ZrSiO4 in P2/c by PBE -> min. O–1NN distance 1.773 Å, maximum distance from O to its first-shell neighbors 1.795 Å
AlBN$_2$ in Pmm2, under 4 GPa by rev-vdW-DF2 -> CBM effective mass 0.45 m0
Cd$_2$HgSe$_3$ in I$\bar{4}$m2 by revPBE -> frequency of the lowest Γ-point optical mode (negative values denote imaginary frequencies) 24.12 1/cm
Fe2SnSi in P-6m2 by MACE-MPA-0 (machine-learned potential) (remark: without LO-TO splitting) -> highest Γ-point phonon frequency 347 1/cm
cubic perovskite CaNbO3 in Pm-3m by r²SCAN -> DOS within ~0.2 eV of E$_F$ 0.239 states/eV per atom, arithmetic mean of the Voigt and Reuss shear moduli 69.63 GPa, VRH Young's modulus 186.5 GPa, elastic stiffness coefficient c$_{11}$ 385.1 GPa, elastic stiffness coefficient c$_{12}$ 97.95 GPa, elastic stiffness coefficient c$_{44}$ 40.91 GPa
LiMgP in Pnma by PBEsol -> frequency of the lowest Γ-point optical mode (negative values denote imaginary frequencies) 134.9 1/cm
In$_2$GaAlSb$_4$ in P3m1 by PBEsol -> DOS within ~0.2 eV of E$_F$ 0.027 states/eV per atom
La$_3$NbO$_7$ in Cmcm, +3% equibiaxial strain in (001) by r²SCAN -> calculated E$_g$^dir 3.515 eV
AlB$_3$N$_4$ in Pmm2, under 3 GPa by HSE06@PBE -> calculated E$_g$ 3.55 eV
berlinite AlPO$_4$ in P3$_1$21 by PBE (remark: doubtful) -> hole eff. mass (directional harmonic avg.) 3.972 m0
Na$_2$CaOF$_2$ in P4/mmm, -1% equibiaxial strain in (001) by PBEsol (remark: without LO-TO splitting) -> highest Γ-point phonon frequency 393 1/cm
La2PbTiO6 in R-3, +2.4% biaxial strain in the (0001) plane by PBE -> CBM effective mass 2.57 m0
wurtzite SiC, hexagonal wurtzite as starting point by GFN1-xTB (tight binding) -> polycrystalline longitudinal elastic wave velocity v$_l$ 11.37 km/s, polycrystalline transverse sound velocity 6.721 km/s, θ$_D$^el 987.4 K; vs measured: SiC (3C, F-43m): Debye temperature = 1200 K (300 K); SiC (phase not stated): longitudinal speed of sound = 11400 m/s (ceramic, sintered plate, average of nine points, ultrasonic pulse-echo), transverse speed of sound = 7.49 km/s
monoclinic K$_2$SnBr$_6$, (001) biaxial strain, ε$_∥$ = -1.5%, ε$_⊥$ = 0 by PBEsol -> CBM effective mass 0.53 m0
GeZrO4 in Pmn21 by r²SCAN -> CBM effective mass 0.42 m0
Ba$_2$BiTaO$_6$ in R$\bar{3}$ by PBE0@PBE -> calculated E$_g$ 4.40 eV; vs measured: Ba2BiTaO6 (R-3): band gap = 3.2 eV (film, 40 nm, optical absorption)